Simulation summary

PBE predicts that Mg2SiO4 in Fd-3m (+3.6% shear strain between [001] and [110]) has a lowest optical-branch frequency at the BZ center (negative for an imaginary mode) of 189.1 cm⁻¹.

PET-OMAD-S (machine-learned potential) gives tetragonal Cd₂HgTe₃ in I4̄m2, #119 (biaxial ε_∥ = -2.4%, (001) plane) an energy relative to the unstrained structure of 4.386 meV atom⁻¹ and a mean biaxial stress (tension positive) of -0.884 GPa.

WC gives tetragonal ordered Hf₀.₅Zr₀.₅S₂ in P4̄m2, #115 a calculated energy band gap of 0.7 eV.

PBEsol gives CrBiMoSb3 in Pm (-1.2% uniaxial strain along [100]) a maximum first-shell bond length around molybdenum of 2.814 Å and a mean transverse strain ε_trans of 0.426 %.

rev-vdW-DF2 gives Zn2PBr in P3m1 (on the lattice of Mn2PBr) an average nearest-neighbor distance of 2.326 Å and an average distance from the Zn site to the atoms in its nearest-neighbour shell of 2.239 Å.

r2SCAN gives δ′-NbN in P63/mmc (+3% biaxial strain in the (0001) plane, other dimensions held) an average DOS within approximately ±0.2 eV of the Fermi level of 0.208 states/eV per atom, a mean carrier speed at the Fermi energy of 4.477 10⁵ m/s, an energy relative to the unstrained structure of 45.78 meV atom⁻¹ and a mean biaxial stress (tension positive) of 21.76 GPa.

PBE gives trigonal Hf₂ZrO₆ in P3̄m1, #164 a volume of 11 A^3/atom.

HSE06 predicts that trigonal CdCu₃O₄ in P3m1, #156 has a net magnetization of 0.4 μB per atom.

PBE gives CaZn2N2 in P-3m1 (on the lattice of SrZn2N2) (remark: doubtful: the gap is so narrow that the bands may be inverted) a hole effective mass m_h* harmonically averaged over directions of 0.118 m_0.

MEAM (force field) gives hcp Ag in P6₃/mmc, #194 (relaxed from hcp) a structural energy difference ΔE relative to the fcc phase of 4.61 meV atom⁻¹.

PBE predicts that Y3Sc2InN6 in P3m1 (+1% biaxial strain in the (0001) plane) has a relative change in the (0001) interplanar spacing of -0.494 %.

MACE-MPA-0 (machine-learned potential) predicts that orthorhombic Mn₂FeNi₉ in Cmmm, #65 (biaxial ε_∥ = -1%, (001) plane) has a volume of 11 A^3/atom.

PBE predicts that CuAu-type NaBi has an average DOS within approximately ±0.2 eV of the Fermi level of 0.401 states/eV per atom, a shear modulus (VRH average) of 15.04 GPa, a Hill-averaged Young's modulus of 38.48 GPa, an elastic modulus C11 of 72.21 GPa, an elastic modulus C12 of 10.17 GPa and an elastic modulus C13 of 13.19 GPa.

PBEsol gives orthorhombic BaSrTi₂O₆ in Pmm2, #25 (+1% biaxial strain in (100), no Poisson relaxation) an average nearest-neighbor distance of 2.077 Å, a shortest O–neighbor distance in the first coordination shell of 1.849 Å and a maximum first-shell bond length around oxygen of 2.030 Å.

HSE06@PBE predicts that orthorhombic Cs₂PbSnI₆ in Pmc2₁, #26 (biaxial ε_∥ = +0.75%, (001) plane) (remark: doubtful: the k-points may have missed a band edge, or a crossing of bands) has a calculated energy band gap of 2.7 eV. Measurements on Cs2PbSnI6 (alloy, Pnma) find a band gap of 1.35 eV (film, optical absorption onset).

PBE predicts that LiInSeTe in I212121 (+1.5% biaxial strain in the (001) plane) has a volume of 31 A^3/atom.

PBEsol gives D03 Fe₃Ga in Fm3̄m, #225 an elastic modulus C12 of 188.5 GPa, an elastic modulus C44 of 150.7 GPa, a largest local spin magnetic moment μ_spin of 2.363 Bohr magnetons and a Hill-averaged Poisson ratio of 0.343. In the lab, it shows an ordered moment of 1.7 μB (for Fe).

PBE predicts that tetragonal Pb₂HfTiO₆ in I4/m, #87 (remark: doubtful: it includes the strain energy of another functional's geometry) has a heat of formation of -2.4 eV/atom.

PBE predicts that trigonal GeSi₅C₆ in P3m1, #156 (P = 4 GPa) has a calculated direct gap E_g,dir of 3.112 eV.

PET-OMAD-S (machine-learned potential) gives tetragonal Pt₆AgZn in P4/mmm, #123 a volume of 15 A^3/atom.

PBEsol predicts that orthorhombic ordered Ni₂Ge₀.₅Si₀.₅ in Pmn2₁, #31 has a volume of 11 A^3/atom.

PBEsol predicts that cubic CoPd₃ in Pm3̄m, #221 has an average DOS within approximately ±0.2 eV of the Fermi level of 1.558 states/eV per atom, a mean carrier speed at the Fermi energy of 2.555 10⁵ m/s, a spin polarization P close to the Fermi level of -64.27 %, a shear modulus (VRH average) of 78.81 GPa, a Hill-averaged Young's modulus of 209.5 GPa and an elastic modulus C11 of 265.6 GPa.

revPBE gives rhombohedral TiTa₂Nb₂N₅ in R3m, #160 an average DOS within approximately ±0.2 eV of the Fermi level of 0.458 states/eV per atom.

PBE predicts that Li3Au5 in P3m1 has a mass density of 12.21 g/cm³, an average nearest-neighbor distance of 2.742 Å, an a of 2.919 Å, a c lattice constant of 18.54 Å and an average distance from the Au site to its 12 nearest neighbors of 2.902 Å.

PBE0@PBE predicts that cubic Li₂S (biaxial ε_∥ = +3.6%, (110) plane) has a calculated energy band gap of 4.9 eV.

r2SCAN predicts that FeSi-type RhSn has an a of 5.160 Å, a mass density of 10.71 g/cm³, an average nearest-neighbor distance of 2.699 Å, a shortest Rh–neighbor distance in the first coordination shell of 2.699 Å and a maximum first-shell bond length around rhodium of 3.173 Å. Experiment gives it a = 5.12 Å (FeSi type (B20)).

PBE predicts that PdTe2 in Pa-3 has a volume of 25 A^3/atom. As measured, PdTe2 (P-3m1) has a volume of 23.90 Å³/atom (113 K, diffraction).

PBEsol predicts that cubic LiAgTe in F4̄3m, #216 has a mass density of 5.859 g/cm³, an average nearest-neighbor distance of 2.815 Å, an a of 6.501 Å and an average distance from the Te site to its 8 nearest neighbors of 2.815 Å.

PBE gives monoclinic CaGa₄O₇ in C2/c, #15 (biaxial ε_∥ = -1%, (001) plane) a maximum first-shell bond length around calcium of 2.355 Å and a relative change in the (001) interplanar spacing of 0.774 %.

r2SCAN predicts that Zn4SiGe3N8 in P1 has an a of 5.415 Å, a b lattice parameter of 5.433 Å, a c lattice constant of 6.339 Å, a mass density of 5.519 g/cm³, an average nearest-neighbor distance of 1.853 Å and a shortest Si–neighbor distance in the first coordination shell of 1.745 Å.

PBE gives trigonal AgIn in P3̄m1, #164 (biaxial ε_∥ = +3%, (0001) plane) (remark: doubtful: the k-mesh, or the interpolation on it, may be too coarse) an average DOS within approximately ±0.2 eV of the Fermi level of 0.379 states/eV per atom and a mean carrier speed at the Fermi energy of 9.126 10⁵ m/s.

PBE predicts that orthorhombic perovskite RbNbO₃ (biaxial ε_∥ = -3%, (001) plane) has an energy relative to the unstrained structure of 21.65 meV atom⁻¹ and a mean biaxial stress (tension positive) of -8.076 GPa.